First-principles data

At the DFT-PBE level, trigonal HfSi5C3Ge3 (space group P3m1) shows a N(E) within ~0.4 eV of E_F of 0.281 states/eV per atom. According to PBE+D3(BJ), cubic antiperovskite Ba3NSb (space group Pm-3m) has a cell volume per atom of 34 A^3/atom. According to GW (G₀W₀@LDA), trigonal ordered MoSe1.5Te0.5 (space group P3m1) has a calculated lowest direct bandgap of 1.453 eV. Measurements on MoSe1.5Te0.5 (alloy, P63/mmc) find an optical gap of 1.42 eV (1 layer, photoluminescence peak). According to PBE0@PBE, rhombohedral ordered ZnSn0.5Si0.5O3 (space group R3) ((0001)-plane biaxial strain: +2.4%) has a calculated lowest direct bandgap of 4.734 eV. According to DFT-PBE, beta-trisilicon tetranitride (space group P63/m) (+2% equibiaxial strain in (10-10), other strain components zero) has an average electron effective mass of 0.50 mₑ. Measurements on Si3N4 (amorphous) find an electron mass of 0.5 m_e (film, approximate value). At the DFT-PBE level, a sheet of CdNi2Cl6 shows a maximum spin magnetic moment on a single atom of 1.473 Bohr magnetons. At the DFT-r2SCAN level, a two-dimensional (2D) nanosheet of CdSeMoO6 shows an orientationally averaged effective hole mass (harmonic average) of 2.460 mₑ. At the DFT-r2SCAN level, orthorhombic ordered Sn0.5Ge0.5N (space group Ima2) ((001)-plane biaxial strain: +1.5%) shows an average electron effective mass of 0.26 mₑ. At the DFT-r2SCAN level, cubic barium yttrium niobate (space group Fm-3m) ((111)-plane biaxial strain: +1%) (remark: without LO-TO splitting) shows a highest-frequency Γ mode without LO–TO splitting of 795 cm^-1. When unstrained Ba2YNbO6 (Fm-3m) is measured, the highest zone-centre phonon is 806 cm⁻¹ (powder, Raman). At the MEAM (force field) level, Fe3Co5 (space group Pmm2) (+0.8% biaxial strain in the (010) plane) shows an elastic strain energy of 2.629 meV atom⁻¹ and a mean biaxial stress (tension positive) of 4.133 GPa. According to DFT-HSE06, tetragonal BaPbNb2O6 (space group P4/mmm) has a calculated band gap of 0.0 eV. At the DFT (LDA) level, tetragonal Pb2ZnH6 (space group I4/mmm) shows a cell volume per atom of 11 A^3/atom. According to MACE-MPA-0 (machine-learned potential), orthorhombic ordered Hf0.25Zr0.25Ti0.5N (space group Cccm) has a ΔH_f of -1.7 eV/atom. At the rigid-ion Morse (force field) level, MgZnO2 (space group R-3m) shows an energy per atom referenced to the Amm2 structure of -1.48 meV atom⁻¹. At the Stillinger-Weber (force field) level, trigonal ordered Zn0.75Hg0.25S0.25Te0.75 (space group P3m1) shows a lowest optical-branch frequency at the BZ center (negative for an imaginary mode) of 35.84 cm^-1. According to PBE+D3, orthorhombic MgSnSb2 (space group Ima2) has a ΔH_f of -0.1 eV/atom. At the DFT (LDA) level, hexagonal MoSnS4 (space group P-6m2) shows a cell volume per atom of 19 A^3/atom. According to DFT-PBE, monoclinic ordered Hf0.5Zr0.5O2 (space group Pc) has a ΔH_f of -3.5 eV/atom. At the DFT-r2SCAN level, monoclinic Pb6S5Se (space group C2/m) (at 2 gigapascals) shows a calculated band gap of 0.6 eV. According to revTPSS, monoclinic In2AlSb3 (space group Cc) has a calculated lowest direct bandgap of 0.497 eV. According to DFT-PBEsol, HfGe2SiO8 (space group C2/m) has a ΔH_f of -2.4 eV/atom. At the DFT-PBE level, monoclinic In3Al4P5As2 (space group Cm) shows a smallest first-neighbour distance of aluminum of 2.384 angstrom and a maximum distance from Al to its first-shell neighbors of 2.480 angstrom. According to DFT-r2SCAN, hexagonal tungsten mononitride (space group P63/mmc) has a v_L (polycrystal) of 6.785 km s⁻¹, a shear sound speed (polycrystalline) of 3.908 km s⁻¹ and a θ_D from the mean sound velocity of 599.0 K. At the EAM (force field) level, cubic TiW (space group Pm-3m) (+2.4% axial strain in the [111] direction) shows a cell volume per atom of 17 A^3/atom.